Q: What does rev-vdW-DF2 give for TiRu₃Al₂ (Cmmm)?
A: The DOS within ~0.2 eV of EF is 0.744 states/eV per atom.

Task: estimate the GGA-PBEsol result for AlScIn2N4 (Cm) (remark: without LO-TO splitting).
Answer: highest optical phonon frequency at Γ 623 cm-1

Q: What does PET-OMAD-S (machine-learned potential) give for Ta₂Sn (I4/mmm)?
A: The V/N is 18.6 Å³/atom.

Task: estimate the PET-OMAD-S (machine-learned potential) result for W₂GaC (R3m) (biaxially strained by -1.2% in the (0001) plane).
Answer: V/N 12.8 Å³/atom

Q: What does HSE06 give for Zr₆PtSb₂ (P6̄2m)?
A: The formation enthalpy is -0.87 eV/atom.

Q: What does MACE-MPA-0 (machine-learned potential) give for AlBiTe₂ (C2/c)?
A: The formation enthalpy is -0.23 eV/atom.

Q: What does GGA-PBEsol give for ordered KAlSe₀.₅S₁.₅ (P1)?
A: The formation enthalpy is -1.23 eV/atom.

Q: What does HSE06 give for Ta₂Nb₃W (R3̄m) (remark: without LO-TO splitting)?
A: The highest optical phonon frequency at Γ is 363 cm-1.

Q: What does LDA give for CdYAsSe (R3m)?
A: The formation enthalpy is -0.75 eV/atom.

Q: What does r²SCAN give for NaLiBe2P2 (P-3m1)?
A: The formation enthalpy is -0.61 eV/atom.

Task: estimate the GGA-PBEsol result for Ba₅P₄ (Cmce) (biaxially strained by -1.5% in the (001) plane).
Answer: V/N 30.6 Å³/atom
When unstrained Ba5P4 (Pnma) is measured, the volume is 32.10 Å³/atom (diffraction).

Q: What does PET-MAD-S 1.6 (machine-learned potential) give for SnSi4GeC4 (Cm)?
A: The formation enthalpy is 0.16 eV/atom.